Relaxed structures from a DFT study of vanadium (V, which isn't a vacancy) on Cu's site in Cu2O (Pn-3m)

They can include metastable forms and reference structures, such as a clean host or a free molecule. Learned potentials proposed many of the starting structures, and made any amorphous part.

A periodic cell (Cu35O18V, charge +4), relaxed in r2SCAN with forces of up to 0.10 eV/Å left:
54
Lattice="0 -4.2466 -8.4931 -8.4931 0 4.2466 -4.2466 8.4931 0" pbc="T T T"
O -3.182 1.088 -7.495
Cu -6.367 4.269 -6.466
Cu -4.318 -2.133 -6.382
Cu -2.15 0.034 -6.399
Cu -4.249 2.145 -6.446
Cu -6.38 0.028 -6.35
O -1.099 -1.061 -5.36
O -5.28 3.248 -5.396
O -5.377 -1.088 -5.29
O -9.537 3.262 -5.288
Cu -10.572 2.146 -4.262
Cu -6.337 2.181 -4.309
Cu -4.216 4.254 -4.276
Cu -6.457 -2.169 -4.249
Cu -2.12 -2.076 -4.223
Cu -8.466 0.043 -4.221
Cu -4.309 -0.014 -4.238
Cu -8.445 4.3 -4.226
O -7.475 -3.305 -3.165
O -7.397 1.143 -3.205
O -3.213 1.056 -3.212
O -7.356 5.313 -3.145
Cu -6.39 -0.009 -2.187
Cu -2.14 -0.039 -2.179
Cu -8.464 -2.158 -2.08
Cu -4.279 2.088 -2.126
Cu -8.445 2.161 -2.085
Cu -8.465 6.351 -2.116
Cu -4.209 6.385 -2.1
Cu -10.591 4.247 -2.037
Cu -6.355 4.233 -2.043
O -5.377 -1.117 -1.12
O -5.316 3.121 -1.015
O -9.505 3.186 -0.988
O -5.236 7.511 -1.042
Cu -4.317 -0.043 -0.064
V -0.268 0.365 -0.061
Cu -8.594 -0.01 0.017
Cu -10.607 2.118 0.016
Cu -6.422 2.077 0.03
Cu -2.202 2.133 -0.004
Cu -4.221 4.196 -0.01
Cu -8.425 4.273 0.032
Cu -10.651 6.296 -0.046
Cu -6.341 6.441 0.008
O -3.276 1.044 1.019
O -7.516 1.03 1.091
O -11.672 5.275 1.094
O -7.401 5.382 1.087
Cu -6.433 0.032 2.189
Cu -8.524 2.088 2.197
Cu -10.63 4.213 2.18
Cu -8.48 6.432 2.154
O -9.55 3.177 3.261

A periodic cell (Cu35O18V, charge +4, atomic moments summing to 1.7 μB), relaxed in r2SCAN with forces of up to 0.15 eV/Å left:
54
Lattice="0 -4.2466 -8.4931 -8.4931 0 4.2466 -4.2466 8.4931 0" pbc="T T T"
V -4.331 4.176 -8.332
O -3.217 1.097 -7.451
Cu -4.222 -2.115 -6.405
Cu -2.142 0.038 -6.393
Cu -4.261 2.191 -6.407
Cu -6.347 4.227 -6.404
O -1.063 -1.051 -5.366
O -5.25 -0.993 -5.369
O -9.541 3.226 -5.267
O -5.293 3.217 -5.289
Cu -2.084 -2.105 -4.264
Cu -6.317 -2.039 -4.3
Cu -4.205 0.034 -4.265
Cu -4.189 4.259 -4.251
Cu -8.472 -0.026 -4.214
Cu -2.131 2.132 -4.232
Cu -10.635 2.19 -4.219
Cu -6.375 2.156 -4.243
Cu -8.445 4.276 -4.223
O -7.383 -3.138 -3.264
O -7.447 1.102 -3.187
O -3.173 1.073 -3.157
O -7.352 5.322 -3.178
Cu -8.463 -2.091 -2.18
Cu -4.213 -2.117 -2.166
Cu -6.39 -0.008 -2.177
Cu -10.624 4.255 -2.159
Cu -4.211 6.335 -2.154
Cu -2.095 -0.001 -2.118
Cu -8.504 2.146 -2.103
Cu -4.262 2.108 -2.097
Cu -6.341 4.252 -2.078
O -5.334 -1.093 -1.136
O -9.588 3.197 -1.06
O -5.273 7.396 -1.076
O -5.328 3.147 -1.022
Cu -10.586 6.315 -0.05
Cu -4.268 -0.067 -0.044
Cu -8.522 -0.021 -0.002
Cu -2.108 2.026 0.018
Cu -6.411 2.1 0.035
Cu -8.524 4.268 -0.007
Cu -4.283 4.262 -0.003
Cu -6.376 6.357 0.001
O -3.224 0.992 1.047
O -7.471 1.025 1.088
O -11.6 5.277 1.07
O -7.474 5.328 1.067
Cu -6.375 4.282 2.101
Cu -8.531 6.381 2.147
Cu -6.394 -0.003 2.165
Cu -8.512 2.053 2.193
Cu -10.572 4.202 2.154
O -9.546 3.136 3.25

A periodic cell (Cu35O18V, charge +2, atomic moments summing to 1.7 μB), relaxed in r2SCAN:
54
Lattice="0 -4.2466 -8.4931 -8.4931 0 4.2466 -4.2466 8.4931 0" pbc="T T T"
V -4.27 4.233 -8.459
O -3.217 1.093 -7.476
Cu -6.317 4.246 -6.453
Cu -4.238 -2.13 -6.432
Cu -2.162 0.041 -6.393
Cu -4.254 2.19 -6.43
O -5.276 -1.058 -5.357
O -1.087 -1.051 -5.372
O -9.534 3.241 -5.26
O -5.276 3.24 -5.325
Cu -6.336 -2.108 -4.281
Cu -4.236 -0.005 -4.264
Cu -6.331 2.167 -4.261
Cu -2.101 -2.077 -4.237
Cu -8.448 0.008 -4.238
Cu -2.124 2.125 -4.244
Cu -10.66 2.22 -4.228
Cu -8.469 4.31 -4.202
Cu -4.192 4.256 -4.237
O -7.386 -3.168 -3.196
O -7.415 1.118 -3.204
O -3.194 1.068 -3.195
O -7.358 5.336 -3.154
Cu -6.394 -0.005 -2.17
Cu -8.485 -2.122 -2.148
Cu -2.138 -0.002 -2.135
Cu -8.473 2.138 -2.1
Cu -4.266 2.117 -2.136
Cu -10.595 4.244 -2.121
Cu -6.336 4.251 -2.079
Cu -8.482 6.365 -2.135
Cu -4.217 6.357 -2.114
O -5.361 -1.099 -1.112
O -5.326 7.41 -1.081
O -5.325 3.133 -1.031
O -9.545 3.186 -1.042
Cu -4.26 -0.067 -0.058
Cu -8.531 -0.018 -0.021
Cu -2.077 2.027 -0.01
Cu -6.412 2.086 0.023
Cu -4.287 4.243 -0.001
Cu -8.496 4.264 0.017
Cu -10.623 6.316 -0.03
Cu -6.388 6.373 0.02
O -3.211 1.006 1.014
O -7.469 1.008 1.081
O -11.626 5.284 1.106
O -7.455 5.33 1.099
Cu -10.561 4.207 2.15
Cu -6.373 4.254 2.122
Cu -6.422 0.005 2.205
Cu -8.492 2.056 2.187
Cu -8.499 6.389 2.181
O -9.518 3.153 3.241

A periodic cell (Cu35O18V), relaxed in r2SCAN with forces of up to 0.11 eV/Å left:
54
Lattice="0 -4.2466 -8.4931 -8.4931 0 4.2466 -4.2466 8.4931 0" pbc="T T T"
O -3.119 1.113 -7.516
Cu -4.301 2.208 -6.569
Cu -2.145 0.071 -6.352
Cu -6.376 4.218 -6.418
Cu -4.348 -2.142 -6.307
O -9.24 3.071 -5.468
O -5.296 3.172 -5.306
O -5.423 -1.069 -5.23
O -1.182 -0.997 -5.193
Cu -8.537 0.024 -4.25
Cu -10.342 2.021 -4.337
Cu -8.411 4.208 -4.311
Cu -6.6 -2.072 -4.205
Cu -6.338 2.091 -4.224
Cu -2.206 2.087 -4.224
Cu -4.321 4.275 -4.183
Cu -2.22 -2.047 -4.08
Cu -4.342 -0.026 -4.142
O -7.738 -3.182 -3.215
O -7.461 1.079 -3.153
O -3.173 0.963 -3.115
O -7.591 5.331 -3.122
Cu -8.622 2.157 -2.172
Cu -8.669 -2.071 -2.062
Cu -6.46 -0.015 -2.05
Cu -4.247 2.098 -2.132
Cu -10.891 4.293 -2.085
Cu -6.416 4.329 -2.098
Cu -8.653 6.364 -2.042
Cu -4.824 6.473 -2.05
Cu -2.089 -0.027 -1.82
O -9.74 3.204 -1.108
O -5.318 3.215 -1.106
O -5.437 -1.084 -0.942
V -0.226 -0.066 -0.187
Cu -2.163 2.136 -0.07
Cu -8.548 4.219 -0.116
Cu -4.225 -0.042 0.039
Cu -6.345 2.136 -0.005
Cu -4.234 4.28 -0.043
Cu -6.243 6.706 0.02
Cu -8.539 0.03 0.096
Cu -10.83 6.367 0.085
O -7.27 5.199 0.777
O -7.36 1.056 1.1
O -3.204 1.133 1.09
O -11.925 5.4 1.216
Cu -8.231 6.264 1.923
Cu -6.097 -0.003 2.026
Cu -6.346 4.195 2.02
Cu -8.519 2.052 2.138
Cu -10.758 4.288 2.133
O -9.584 3.214 3.111
O -11.886 7.492 3.196

A periodic cell (Cu35O18V, atomic moments summing to 1.8 μB), relaxed in r2SCAN with forces of up to 0.14 eV/Å left:
54
Lattice="0 -4.2466 -8.4931 -8.4931 0 4.2466 -4.2466 8.4931 0" pbc="T T T"
V -4.249 4.197 -8.441
O -3.145 1.059 -7.383
Cu -4.272 -2.107 -6.365
Cu -6.351 4.207 -6.361
Cu -2.12 -0.046 -6.349
Cu -4.248 2.138 -6.336
O -9.524 3.175 -5.352
O -1.068 -1.118 -5.292
O -5.303 -1.012 -5.318
O -5.314 3.167 -5.208
Cu -6.424 -2.177 -4.442
Cu -8.522 -0.014 -4.277
Cu -8.48 4.23 -4.275
Cu -2.152 -2.148 -4.236
Cu -4.251 0.023 -4.228
Cu -10.597 2.138 -4.241
Cu -6.387 2.105 -4.178
Cu -2.135 2.135 -4.237
Cu -4.235 4.249 -4.196
O -7.388 -3.145 -3.204
O -7.483 1.024 -3.174
O -3.206 1.1 -3.165
O -7.447 5.284 -3.175
Cu -8.632 -2.228 -2.189
Cu -10.689 4.092 -2.219
Cu -4.239 -2.123 -2.145
Cu -6.365 0.017 -2.131
Cu -2.094 0.129 -2.07
Cu -8.521 2.1 -2.105
Cu -4.255 2.178 -2.11
Cu -6.386 4.231 -2.116
Cu -4.085 6.455 -2.087
O -5.281 -1.046 -1.102
O -9.574 3.184 -1.066
O -5.317 7.426 -1.111
O -5.289 3.244 -1.035
Cu -8.496 -0.012 -0.037
Cu -4.249 0.01 0.001
Cu -6.365 2.142 -0.037
Cu -2.131 2.098 0.011
Cu -8.488 4.257 -0.04
Cu -4.21 4.259 0.049
Cu -10.563 6.382 -0.028
Cu -6.231 6.478 0.213
O -7.427 1.064 0.996
O -11.629 5.343 1.04
O -7.415 5.304 1.021
O -3.215 1.052 1.102
Cu -6.358 0.025 2.101
Cu -8.486 2.114 2.086
Cu -10.583 4.272 2.107
Cu -6.37 4.26 2.102
Cu -8.463 6.356 2.098
O -9.571 3.165 3.158

A periodic cell (Cu35O18V, atomic moments summing to 3.4 μB), relaxed in r2SCAN with forces of up to 0.15 eV/Å left:
54
Lattice="0 -4.2466 -8.4931 -8.4931 0 4.2466 -4.2466 8.4931 0" pbc="T T T"
V -4.248 4.248 -8.488
O -3.173 1.071 -7.415
Cu -4.211 -2.137 -6.404
Cu -2.128 -0.014 -6.371
Cu -4.251 2.157 -6.377
Cu -6.309 4.216 -6.394
O -5.259 -1.048 -5.362
O -1.067 -1.094 -5.335
O -9.556 3.226 -5.296
O -5.285 3.192 -5.25
Cu -6.337 -2.097 -4.307
Cu -8.497 -0.02 -4.283
Cu -4.24 0.01 -4.258
Cu -2.116 -2.106 -4.223
Cu -6.363 2.12 -4.232
Cu -2.125 2.126 -4.244
Cu -10.639 2.171 -4.238
Cu -8.482 4.263 -4.229
Cu -4.22 4.265 -4.208
O -7.31 -3.132 -3.15
O -7.439 1.036 -3.218
O -3.22 1.102 -3.188
O -7.412 5.312 -3.169
Cu -6.364 -0.007 -2.162
Cu -2.156 0.015 -2.159
Cu -8.492 -2.157 -2.14
Cu -4.241 -2.126 -2.13
Cu -8.478 2.081 -2.131
Cu -4.268 2.167 -2.119
Cu -10.571 4.238 -2.09
Cu -6.375 4.253 -2.095
Cu -4.229 6.419 -2.11
O -5.311 -1.061 -1.093
O -9.52 3.145 -1.055
O -5.417 7.384 -1.103
O -5.308 3.211 -1.034
Cu -8.507 -0.015 -0.038
Cu -4.248 -0.017 -0.021
Cu -6.373 2.129 -0.008
Cu -2.098 2.07 -0.007
Cu -8.495 4.239 0.009
Cu -4.248 4.265 0.03
Cu -10.6 6.359 -0.029
Cu -6.381 6.364 0.077
O -7.441 1.049 1.013
O -3.176 1.013 1.056
O -7.474 5.302 1.107
O -11.656 5.351 1.082
Cu -6.414 0.015 2.144
Cu -8.492 2.082 2.122
Cu -6.369 4.246 2.118
Cu -10.604 4.256 2.115
Cu -8.52 6.385 2.157
O -9.567 3.167 3.162

A periodic cell (Cu35O18V, charge -2), relaxed in r2SCAN:
54
Lattice="0 -4.2466 -8.4931 -8.4931 0 4.2466 -4.2466 8.4931 0" pbc="T T T"
O -3.065 1.096 -7.379
Cu -4.526 2.336 -6.861
Cu -6.308 4.127 -6.382
Cu -4.274 -2.117 -6.339
Cu -2.097 0.008 -6.275
O -9.235 3.029 -5.465
O -5.462 -1.075 -5.338
O -5.315 3.055 -5.158
O -1.092 -1.04 -5.127
Cu -6.678 -2.107 -4.382
Cu -8.55 0.052 -4.263
Cu -10.345 2.028 -4.262
Cu -8.435 4.18 -4.317
Cu -2.236 1.986 -4.159
Cu -4.355 4.258 -4.158
Cu -2.202 -2.08 -4.067
Cu -4.425 -0.099 -4.15
Cu -6.386 2.049 -4.077
O -7.723 -3.179 -3.263
O -3.284 0.885 -3.096
O -7.651 5.331 -3.146
O -7.519 1.015 -3.048
Cu -8.696 2.104 -2.107
Cu -4.276 2.095 -2.106
Cu -10.995 4.171 -2.127
Cu -6.401 4.398 -2.123
Cu -8.607 -2.103 -2.034
Cu -4.412 -2.094 -2.046
Cu -6.422 0.01 -1.958
Cu -4.821 6.49 -2.044
Cu -2.028 0.018 -1.84
O -9.846 3.148 -1.073
O -5.259 3.323 -1.118
O -5.331 -1.015 -0.881
V -0.174 -0.119 -0.178
Cu -8.659 4.238 -0.166
Cu -2.098 2.214 -0.107
Cu -6.301 6.723 -0.079
Cu -6.229 2.194 -0.015
Cu -4.189 4.352 0.014
Cu -4.076 0.029 0.067
Cu -10.785 6.438 0.076
Cu -8.507 0.078 0.176
O -7.34 5.195 0.681
O -7.24 1.129 1.076
O -3.034 1.182 1.143
O -11.945 5.472 1.137
Cu -6.351 4.216 1.901
Cu -8.254 6.261 1.868
Cu -6.033 0.026 2.026
Cu -10.748 4.416 2.073
Cu -8.745 1.742 2.229
O -9.582 3.357 3.025
O -11.812 7.472 3.185

A periodic cell (Cu35O18V, charge -2, atomic moments summing to 1.8 μB), relaxed in r2SCAN with forces of up to 0.14 eV/Å left:
54
Lattice="0 -4.2466 -8.4931 -8.4931 0 4.2466 -4.2466 8.4931 0" pbc="T T T"
O -3.084 1.113 -7.43
Cu -4.492 2.286 -6.782
Cu -6.286 4.076 -6.478
Cu -4.332 -2.127 -6.288
Cu -2.114 0.017 -6.334
O -9.211 3.018 -5.478
O -5.412 -1.003 -5.275
O -1.142 -1.052 -5.18
O -5.267 3.116 -5.157
Cu -6.554 -2.045 -4.264
Cu -8.595 -0.011 -4.257
Cu -10.347 2.017 -4.315
Cu -8.444 4.188 -4.326
Cu -2.188 2.051 -4.183
Cu -4.354 -0.015 -4.12
Cu -6.331 2.077 -4.096
Cu -4.314 4.271 -4.101
Cu -2.198 -2.061 -4.025
O -7.653 -3.135 -3.251
O -7.509 1.017 -3.139
O -3.215 0.989 -3.072
O -7.662 5.328 -3.138
Cu -8.673 2.104 -2.181
Cu -8.643 -2.094 -2.094
Cu -4.464 -2.116 -2.056
Cu -4.291 2.138 -2.095
Cu -10.898 4.262 -2.135
Cu -6.417 4.4 -2.112
Cu -6.433 0.018 -2.023
Cu -4.784 6.526 -2.044
Cu -2.122 -0.115 -1.904
O -9.8 3.156 -1.135
O -5.313 3.311 -1.081
O -5.396 -1.029 -0.911
V -0.255 -0.073 -0.162
Cu -8.608 4.17 -0.156
Cu -6.31 6.707 -0.058
Cu -2.173 2.137 -0.025
Cu -6.307 2.167 -0.018
Cu -4.232 4.353 0.012
Cu -8.541 0.023 0.136
Cu -4.16 -0.012 0.073
Cu -10.778 6.414 0.113
O -7.325 5.16 0.694
O -7.304 1.068 1.067
O -3.153 1.132 1.175
O -11.891 5.452 1.221
Cu -6.351 4.212 1.946
Cu -8.237 6.245 1.868
Cu -6.051 0.01 2.038
Cu -8.563 2.018 2.081
Cu -10.755 4.314 2.132
O -9.628 3.189 3.086
O -11.803 7.53 3.201

A periodic cell (Cu35O18V, charge -1, atomic moments summing to 0.9 μB), relaxed in r2SCAN:
54
Lattice="0 -4.2466 -8.4931 -8.4931 0 4.2466 -4.2466 8.4931 0" pbc="T T T"
O -3.098 1.098 -7.481
Cu -4.323 2.202 -6.566
Cu -6.358 4.212 -6.42
Cu -4.346 -2.118 -6.31
Cu -2.131 0.039 -6.337
O -9.221 3.052 -5.465
O -5.431 -1.042 -5.251
O -5.307 3.169 -5.272
O -1.164 -1.004 -5.156
Cu -8.552 0.015 -4.264
Cu -10.332 2.017 -4.315
Cu -8.422 4.204 -4.307
Cu -6.593 -2.055 -4.224
Cu -6.343 2.094 -4.188
Cu -2.198 2.059 -4.213
Cu -4.333 4.281 -4.168
Cu -4.353 -0.017 -4.146
Cu -2.215 -2.052 -4.048
O -7.692 -3.149 -3.187
O -7.466 1.048 -3.153
O -3.182 0.953 -3.103
O -7.624 5.337 -3.117
Cu -8.628 2.124 -2.177
Cu -4.255 2.106 -2.138
Cu -10.874 4.278 -2.081
Cu -6.417 4.356 -2.109
Cu -8.652 -2.073 -2.029
Cu -4.446 -2.125 -2.042
Cu -6.442 -0.002 -2.033
Cu -4.802 6.506 -2.036
Cu -2.055 -0.045 -1.845
O -9.742 3.172 -1.11
O -5.3 3.255 -1.12
O -5.424 -1.063 -0.916
V -0.178 -0.059 -0.145
Cu -2.164 2.147 -0.072
Cu -8.555 4.205 -0.135
Cu -4.189 -0.019 0.033
Cu -6.302 2.155 -0.02
Cu -4.225 4.304 -0.032
Cu -6.249 6.741 0.023
Cu -8.526 0.037 0.142
Cu -10.826 6.395 0.104
O -7.278 5.205 0.735
O -7.302 1.074 1.084
O -3.185 1.155 1.108
O -11.93 5.419 1.214
Cu -8.229 6.272 1.89
Cu -6.06 0.008 2.032
Cu -6.35 4.208 1.983
Cu -8.53 2.037 2.113
Cu -10.761 4.313 2.125
O -9.6 3.223 3.087
O -11.833 7.492 3.211

A periodic cell (Cu35O18V, charge -1, atomic moments summing to 2.6 μB), relaxed in r2SCAN with forces of up to 0.17 eV/Å left:
54
Lattice="0 -4.2466 -8.4931 -8.4931 0 4.2466 -4.2466 8.4931 0" pbc="T T T"
O -3.129 1.081 -7.477
Cu -4.247 2.146 -6.444
Cu -6.392 4.205 -6.432
Cu -4.343 -2.15 -6.297
Cu -2.144 0.031 -6.335
O -9.259 3.044 -5.471
O -5.305 3.177 -5.306
O -5.393 -1.085 -5.195
O -1.151 -1.006 -5.174
Cu -8.558 0.029 -4.29
Cu -10.393 2.046 -4.316
Cu -8.467 4.195 -4.305
Cu -6.56 -2.1 -4.179
Cu -4.283 -0.014 -4.169
Cu -6.349 2.084 -4.247
Cu -2.149 2.098 -4.235
Cu -4.336 4.294 -4.191
Cu -2.205 -2.051 -4.054
O -7.681 -3.183 -3.172
O -7.46 1.054 -3.189
O -3.138 0.997 -3.13
O -7.623 5.321 -3.142
Cu -8.601 2.143 -2.204
Cu -6.448 0.007 -2.059
Cu -4.23 2.113 -2.145
Cu -10.816 4.279 -2.101
Cu -6.414 4.36 -2.109
Cu -8.636 -2.09 -2.034
Cu -4.426 -2.131 -2.049
Cu -4.81 6.489 -2.011
Cu -2.219 -0.156 -1.87
O -9.672 3.207 -1.113
O -5.305 3.234 -1.13
O -5.451 -1.075 -0.945
V -0.324 -0.055 -0.109
Cu -2.181 2.158 -0.067
Cu -8.483 4.193 -0.096
Cu -6.44 6.687 -0.144
Cu -4.239 -0.036 0.039
Cu -6.331 2.155 -0.033
Cu -4.242 4.281 -0.03
Cu -8.507 0.08 0.063
Cu -10.839 6.395 0.096
O -7.229 5.189 0.817
O -7.336 1.092 1.08
O -3.209 1.144 1.085
O -11.945 5.424 1.206
Cu -8.219 6.257 1.94
Cu -6.129 -0.007 2.049
Cu -8.523 2.091 2.106
Cu -6.305 4.185 2.056
Cu -10.774 4.325 2.117
O -9.623 3.235 3.087
O -11.887 7.512 3.224

A periodic cell (Cu35O18V, charge +1, atomic moments summing to 0.9 μB), relaxed in r2SCAN:
54
Lattice="0 -4.2466 -8.4931 -8.4931 0 4.2466 -4.2466 8.4931 0" pbc="T T T"
O -3.158 1.107 -7.514
Cu -4.261 2.187 -6.509
Cu -6.398 4.233 -6.425
Cu -4.326 -2.168 -6.317
Cu -2.168 0.07 -6.348
O -9.289 3.089 -5.434
O -5.286 3.2 -5.362
O -5.37 -1.089 -5.213
O -1.167 -0.999 -5.214
Cu -8.526 0.049 -4.268
Cu -10.383 2.039 -4.31
Cu -6.335 2.113 -4.281
Cu -8.421 4.219 -4.296
Cu -6.557 -2.072 -4.176
Cu -4.269 -0.027 -4.159
Cu -2.154 2.109 -4.22
Cu -4.295 4.28 -4.216
Cu -2.205 -2.043 -4.096
O -7.694 -3.197 -3.21
O -7.444 1.106 -3.188
O -3.124 0.987 -3.117
O -7.563 5.336 -3.127
Cu -8.58 2.17 -2.171
Cu -8.638 -2.092 -2.058
Cu -6.458 -0.003 -2.092
Cu -4.229 2.099 -2.139
Cu -10.826 4.313 -2.068
Cu -6.411 4.316 -2.098
Cu -8.641 6.365 -2.049
Cu -4.801 6.465 -2.048
Cu -2.202 -0.146 -1.85
O -9.677 3.224 -1.092
O -5.327 3.187 -1.109
O -5.466 -1.09 -0.972
Cu -6.454 6.675 -0.164
V -0.274 -0.081 -0.104
Cu -2.161 2.129 -0.072
Cu -8.491 4.232 -0.084
Cu -4.286 -0.039 0.027
Cu -6.364 2.139 0.017
Cu -4.254 4.258 -0.042
Cu -8.542 0.048 0.076
Cu -10.836 6.358 0.075
O -7.249 5.231 0.857
O -7.391 1.06 1.119
O -3.214 1.109 1.051
O -11.924 5.392 1.217
Cu -6.14 -0.008 2.038
Cu -8.261 6.283 1.977
Cu -6.301 4.204 2.065
Cu -10.768 4.273 2.138
Cu -8.535 2.054 2.167
O -9.588 3.221 3.131
O -11.923 7.514 3.223

A periodic cell (Cu35O18V, charge +1, atomic moments summing to 2.6 μB), relaxed in r2SCAN with forces of up to 0.16 eV/Å left:
54
Lattice="0 -4.2466 -8.4931 -8.4931 0 4.2466 -4.2466 8.4931 0" pbc="T T T"
V -4.326 4.165 -8.327
O -3.188 1.051 -7.421
Cu -4.241 -2.114 -6.408
Cu -2.127 -0.012 -6.364
Cu -4.254 2.129 -6.363
Cu -6.358 4.22 -6.38
O -5.263 -0.999 -5.365
O -1.045 -1.081 -5.333
O -9.558 3.21 -5.28
O -5.314 3.175 -5.268
Cu -6.31 -2.064 -4.305
Cu -4.215 0.025 -4.259
Cu -2.087 -2.126 -4.25
Cu -8.49 -0.009 -4.239
Cu -6.388 2.127 -4.211
Cu -2.129 2.135 -4.237
Cu -10.633 2.15 -4.221
Cu -4.214 4.223 -4.234
Cu -8.485 4.274 -4.231
O -7.374 -3.134 -3.259
O -7.467 1.073 -3.167
O -3.181 1.079 -3.165
O -7.384 5.309 -3.184
Cu -8.499 -2.143 -2.169
Cu -4.216 -2.12 -2.161
Cu -6.382 -0.001 -2.151
Cu -10.632 4.221 -2.182
Cu -4.178 6.366 -2.152
Cu -2.107 0.026 -2.112
Cu -8.516 2.138 -2.098
Cu -4.257 2.134 -2.112
Cu -6.357 4.243 -2.1
O -5.311 -1.08 -1.122
O -9.582 3.21 -1.057
O -5.283 7.406 -1.103
O -5.319 3.174 -1.036
Cu -8.496 -0.009 -0.016
Cu -4.254 -0.034 -0.039
Cu -6.397 2.121 0.015
Cu -2.112 2.069 0.014
Cu -4.26 4.246 0.011
Cu -8.507 4.275 -0.004
Cu -10.593 6.347 -0.046
Cu -6.354 6.405 0.035
O -11.622 5.29 1.043
O -7.45 1.046 1.069
O -3.212 1.017 1.057
O -7.454 5.345 1.063
Cu -6.375 0.009 2.139
Cu -8.499 2.12 2.126
Cu -10.584 4.224 2.121
Cu -6.376 4.285 2.104
Cu -8.511 6.39 2.15
O -9.554 3.162 3.21

A periodic cell (Cu35O18V, charge +2, atomic moments summing to 1.7 μB), relaxed in r2SCAN with forces of up to 0.10 eV/Å left:
54
Lattice="0 -4.2466 -8.4931 -8.4931 0 4.2466 -4.2466 8.4931 0" pbc="T T T"
O -3.197 1.096 -7.529
Cu -4.281 -2.136 -6.471
Cu -2.163 0.012 -6.462
Cu -4.262 2.131 -6.457
Cu -6.345 4.277 -6.515
O -5.372 -1.136 -5.37
O -1.091 -1.076 -5.437
O -5.305 3.232 -5.42
O -9.568 3.288 -5.323
Cu -2.115 -2.088 -4.294
Cu -4.318 -0.052 -4.315
Cu -8.466 0.043 -4.282
Cu -2.139 2.089 -4.281
Cu -10.648 2.202 -4.309
Cu -6.346 2.163 -4.337
Cu -4.25 4.249 -4.303
Cu -6.37 -2.202 -4.248
Cu -8.491 4.31 -4.225
O -3.263 1.043 -3.278
O -7.393 -3.309 -3.164
O -7.394 1.109 -3.249
O -7.37 5.338 -3.191
Cu -8.494 -2.197 -2.168
Cu -6.391 -0.016 -2.202
Cu -2.191 0.033 -2.18
Cu -4.298 2.104 -2.195
Cu -4.296 6.408 -2.165
Cu -8.436 2.108 -2.117
Cu -10.541 4.206 -2.051
Cu -6.334 4.255 -2.125
Cu -8.49 6.348 -2.146
O -5.362 -1.101 -1.131
O -5.318 3.144 -1.073
O -5.354 7.483 -1.097
O -9.477 3.137 -1.003
Cu -8.558 -0.008 -0.093
Cu -4.259 -0.035 -0.114
Cu -2.096 2.112 -0.068
Cu -10.668 6.335 -0.069
Cu -6.413 2.103 -0.017
Cu -4.272 4.249 -0.046
Cu -6.4 6.405 -0.02
Cu -8.465 4.253 0.051
O -3.216 1.062 0.945
O -7.519 1.046 1.017
O -11.722 5.321 1.043
O -7.439 5.371 1.087
Cu -6.464 0.053 2.145
Cu -8.527 2.139 2.106
Cu -10.63 4.283 2.098
Cu -6.397 4.253 2.109
Cu -8.513 6.437 2.132
O -9.555 3.238 3.164
V -8.554 0.211 4.076
